Q: What does PET-OMAD-S (machine-learned potential) give for rhombohedral ordered K3AuSe0.5S1.5 [R3]?
A: The volume is 31.6 Å³ per atom.

Task: estimate the DFT (LDA) result for BaSr2W2O9 [R3m].
Answer: volume 12.8 Å³ per atom

Task: estimate the hybrid DFT (HSE06) result for LaMgNi2Ga2 [P-3m1] (at 9 GPa).
Answer: volume 16.6 Å³ per atom

Measurements on AlMnGe (P4/nmm) find a volume of 15.15 Å³/atom (diffraction).
Q: What does DFT (r2SCAN) give for orthorhombic AlMnGe [Pnma]?
A: The volume is 12.8 Å³ per atom.